First-principles data

Crystal & Space group & Case & Method & Remark & Result & experimental value \\
\hline
ZrV3O8 & C2/m & -2% uniaxial strain along [010] & PBEsol & - & mean density of states in a window of roughly ±0.4 eV centred on E$_{F}$ 0.515 states/eV per atom; electron spin polarization in an energy window around E$_{F}$ 84.41 %; largest local magnetic moment (spin contribution) 1.008 μ_B; E(ε) − E(0) 3.751 meV/atom; applied uniaxial stress (σ > 0 for tension) -6.176 GPa & - \\
orthorhombic tridymite (SiO2) & C2221 & - & HSE06@PBE & - & calculated minimum direct energy gap 7.428 eV & SiO2 (P42/mnm): optical gap = 8.75 eV (single crystal, 290 K, optical absorption threshold) \\
CuZn$_{2}$O$_{3}$ & P3m1 & - & SevenNet-0 (machine-learned potential) & without LO-TO splitting & highest Γ-point phonon frequency 503 1/cm & - \\
InGaS3 & R3c & - & SevenNet-l3i5+D3(BJ) (machine-learned potential) & - & lowest optical phonon frequency at Γ (imaginary shown as negative) 49.80 1/cm & - \\
InGaAl2N4 & I-4 & - & PBEsol & without LO-TO splitting & highest Γ-point phonon frequency 704 1/cm & - \\
AuAsSSe & Amm2 & at 1 GPa & PBEsol & - & a-axis lattice constant 3.760 Å; b lattice parameter 3.470 Å; D$_{calc}$ 8.029 g/cc; nearest-neighbor distance averaged over all atoms 2.538 Å; ⟨d⟩ from the As site to its 8 NNs 2.863 Å & - \\
PbLaSn2O6 & R32 & - & MACE-MPA-0 (machine-learned potential) & - & mean atomic volume 14.6 Å³ per atom & - \\
HfZrTi$_{2}$O$_{8}$ & C222 & +2% biaxial strain in the (100) plane, other dimensions held & r2SCAN & - & E(ε) − E(0) 11.96 meV/atom; average in-plane stress (tensile positive) 7.612 GPa & - \\
ErYAg$_{6}$ & R-3m & - & PBEsol & - & net spin moment 0.31 μ_B/atom & - \\
MoReS$_{2}$Te$_{2}$ & - & ultrathin sheet, -2.4% uniaxial strain along a shortest lattice vector & PBEsol & - & mean density of states in a window of roughly ±0.2 eV centred on E$_{F}$ 0.419 states/eV per atom; E(ε) − E(0) 6.483 meV/atom; uniaxial stress (tension positive) -2.856 N/m & - \\
BiIn2SbTe6 & - & sheet, -2% uniaxial strain along a shortest lattice vector & HSEsol & doubtful: the step to a band edge, which was taken from another method's bands, may not hold here & calculated minimum direct energy gap 0.596 eV & - \\
alpha-quartz GeO$_{2}$ & - & - & PBE & - & lowest optical phonon frequency at Γ (imaginary shown as negative) 107.6 1/cm & - \\
MgAg & Pm-3m & - & rev-vdW-DF2 & without LO-TO splitting & highest Γ-point phonon frequency 203 1/cm & - \\
TiWO$_{5}$ & I4mm & - & PBE & - & mean atomic volume 17.8 Å³ per atom & - \\
2H-CuAlO$_{2}$ & - & at 15 GPa & PBEsol & without LO-TO splitting & highest Γ-point phonon frequency 901 1/cm & CuAlO2 (delafossite, R-3m) at ambient pressure: highest zone-centre phonon = 767 cm⁻¹ (powder, Raman spectroscopy) \\
Sr$_{2}$PbO$_{4}$ & Pbam & +1.5% uniaxial strain along [100], other dimensions held & PBEsol & - & E(ε) − E(0) 1.747 meV/atom; applied uniaxial stress (σ > 0 for tension) 2.696 GPa & - \\
Ta$_{3}$WMo$_{3}$ & R3m & -1.5% biaxial strain in the (0001) plane & PBEsol & doubtful: the k-mesh, or the interpolation on it, may be too coarse & mean density of states in a window of roughly ±0.2 eV centred on E$_{F}$ 0.467 states/eV per atom & - \\
TaNb$_{5}$N$_{6}$ & Pmm2 & +2% uniaxial strain along [100] & HSEsol & - & calculated band gap E$_{g}$ 0.00 eV & - \\
Ag & - & - & PBE & doubtful: it includes the strain energy of another functional's geometry & total energy with respect to the P63/mmc structure -0.56 meV/atom & - \\
Sn$_{2}$WMoS$_{8}$ & Pmm2 & - & rVV10 & - & mean density of states in a window of roughly ±0.4 eV centred on E$_{F}$ 0.373 states/eV per atom & - \\
InNbP2I2 & P2/m & at 3 GPa & PBE+D3(BJ) & - & a-axis lattice constant 5.892 Å; b lattice parameter 3.678 Å; lattice parameter c 6.809 Å; D$_{calc}$ 6.019 g/cc; nearest-neighbor distance averaged over all atoms 2.591 Å; minimum first-shell distance around Nb 2.432 Å & - \\
rock salt ZnS & Fm-3m & - & PET-OMAD-S (machine-learned potential) & - & total energy with respect to the P63mc structure (form 1) 269.8 meV/atom & - \\
AuSbO$_{2}$ & R-3m & - & PET-OMat-S (machine-learned potential) & - & lowest optical phonon frequency at Γ (imaginary shown as negative) -84.94 1/cm & - \\
trigonal Se & - & +0.5% biaxial strain in the (0001) plane & r²SCAN+D3(BJ) & - & calculated minimum direct energy gap 1.327 eV & unstrained Se (P3221): smallest direct gap = 1.95 eV (at an unstated temperature) \\
CsCl-type RhIn & - & - & SevenNet-0 (machine-learned potential) & - & longitudinal sound velocity v$_{l}$ (polycrystalline) 4.436 km/s; transverse acoustic velocity v$_{T}$ in polycrystalline form 1.900 km/s; elastic-constant Debye temperature T$_{D}$ 248.4 K & - \\
SrAl2HfO6 & P4/mmm & - & PBEsol & - & directionally averaged hole effective mass (harmonic mean) 0.811 m_0 & - \\
ZrCd$_{2}$ & Fd-3m & on the lattice of ZrZn2 & PW91 & - & mean density of states in a window of roughly ±0.2 eV centred on E$_{F}$ 1.230 states/eV per atom & - \\
GaAlO$_{3}$ & R32 & R32 order with 88% unlike pairs & BLYP & doubtful: it includes the strain energy of another functional's geometry & ΔE relative to the R3c configuration 13.36 meV/atom & - \\
ZrTi$_{2}$SnS$_{8}$ & - & ultrathin sheet, +1% biaxial strain in its plane & PBEsol+SOC & - & CBM depth below vacuum 5.86 eV & - \\
ReRu & P3m1 & -3% biaxial strain in the (0001) plane & PET-OMat-S (machine-learned potential) & - & mean atomic volume 13.8 Å³ per atom & - \\
Cd$_{5}$Hg$_{5}$S$_{2}$Se$_{8}$ & Cm & - & PET-MAD-S 1.6 (machine-learned potential) & - & G$_{H}$ 13.64 GPa; E$_{VRH}$ 37.41 GPa & - \\
HgZnSe$_{2}$ & P3m1 & - & r²SCAN0 & - & calculated band gap E$_{g}$ 1.18 eV & - \\